DFT results

## V2SiN [P4/mmm]
DFT-PBE results
remark: not the ground state
formation energy: 0.04 eV/atom

## ordered PbGe0.5Si0.5O4 [Cmm2, orthorhombic], +1.5% isotropic strain within the (010) plane
hybrid DFT (HSE06) results
calculated smallest direct gap: 0.944 eV

## DyScTe2 [R-3m, rhombohedral]
DFT-PBEsol results
magnetic moment: 1.08 μB/atom

## WSeTe, sheet, +1.2% biaxial strain in its plane
DFT-PBEsol results
calculated smallest direct gap: 1.144 eV

## CoAl5 [P2/m, monoclinic], +1% isotropic strain within the (001) plane
DFT-PBE results
longest distance from Co to its first shell of neighbours: 2.867 Å
strain normal to the (001) plane: -0.870 %

## ordered Cs0.5Na0.5Cl [Cmcm, orthorhombic]
DFT (LDA) results
remark: doubtful: it includes the strain energy of another functional's geometry
formation energy: -2.05 eV/atom

## Sb3InO4Se2 [Amm2, orthorhombic]
DFT (LDA) results
density of states within about 0.2 eV of the Fermi level: 0.090 states/eV per atom

## Mg2SnSiO6 [R3]
SevenNet-0 (machine-learned potential) results
lowest optical phonon at the zone centre (negative if imaginary): 184.5 cm⁻¹

## AgLaTa2O7 [P4/mmm, tetragonal]
SevenNet-l3i5 (machine-learned potential) results
lowest optical phonon at the zone centre (negative if imaginary): -70.86 cm⁻¹

## TaVO5 [P21/m, monoclinic]
AM05 results
remark: doubtful
electron effective mass: 2.76 m_e

## InS, sheet, -0.5% biaxial strain in its plane
DFT-PBE results
ionization potential: 5.76 eV

## Cu2Sb2Se5, two-dimensional crystal, +1% equibiaxial in-plane strain
DFT-PBE results
mean distance to the nearest neighbour: 2.696 Å
height between the outermost atoms: 12.47 Å
shortest distance from Cu to its first shell of neighbours: 2.617 Å
longest distance from Cu to its first shell of neighbours: 2.673 Å

## α-Mg3Bi2 [P-3m1]
DFT (r2SCAN) results
formation energy: -0.31 eV/atom
experiment: formation enthalpy = -36.5 kcal/mol

## TiHfCN [Cm, monoclinic], under uniaxial strain of -1.5% in the [010] direction
DFT-PBEsol results
density of states within about 0.4 eV of the Fermi level: 0.277 states/eV per atom
energy relative to the unstrained cell: 3.751 meV/atom
uniaxial stress, positive in tension: -7.316 GPa

## K2Zn3P2I2 [Ima2]
PET-OMAD-S (machine-learned potential) results
remark: doubtful
shear modulus (Hill average): 6.10 GPa
Young's modulus (Hill average): 16.55 GPa
Poisson's ratio (Hill average): 0.356
longitudinal speed of sound in a polycrystal: 2.648 km/s
transverse speed of sound in a polycrystal: 1.253 km/s
elastic Debye temperature: 138.2 K

## AgCrS2 [R3m], -1% biaxial strain in the (0001) plane
DFT-PBEsol results
volume: 17.2 Å³/atom
experiment: unstrained AgCrS2 (R3m): volume = 18.11 Å³/atom (diffraction)

## BaPbZr2O6 [Pmm2], -1.5% uniaxial strain along [001]
DFT (LDA) results
calculated band gap: 3.35 eV

## ordered Si0.5Ge0.5 [Imm2, orthorhombic]
DFT (r2SCAN) results
volume: 22.6 Å³/atom

## ordered Hf0.5Zr0.5Nb2 [F-43m, cubic]
PET-OMat-S (machine-learned potential) results
longitudinal speed of sound in a polycrystal: 4.321 km/s
transverse speed of sound in a polycrystal: 1.518 km/s
elastic Debye temperature: 188.7 K

## ordered Rb0.5K0.5Cl [P4/mmm, tetragonal], under uniaxial strain of +0.5% in the [100] direction
PW91 results
energy relative to the unstrained cell: 0.050 meV/atom
uniaxial stress, positive in tension: 0.087 GPa

## ReSSe [P-3m1]
DFT (LDA) results
density of states within about 0.2 eV of the Fermi level: 0.630 states/eV per atom

## Pd2Au3Ag [C2/m, monoclinic], +0.5% isotropic strain within the (001) plane
DFT-PBEsol results
density of states within about 0.2 eV of the Fermi level: 0.342 states/eV per atom
energy relative to the unstrained cell: 0.686 meV/atom
mean in-plane stress, positive in tension: 1.192 GPa

## CoPdNiSi6 [Imm2, orthorhombic], under uniaxial strain of -1.6% in the [010] direction
MACE-MPA-0 (machine-learned potential) results
volume: 14.1 Å³/atom

## NbMoCSi [R3m, rhombohedral], -1.2% isotropic strain within the (11-20) plane
DFT (r2SCAN) results
lattice constant a: 3.114 Å
lattice constant c: 19.04 Å
density: 7.036 g/cm³
mean distance to the nearest neighbour: 2.251 Å
shortest distance from C to its first shell of neighbours: 2.100 Å
longest distance from C to its first shell of neighbours: 2.176 Å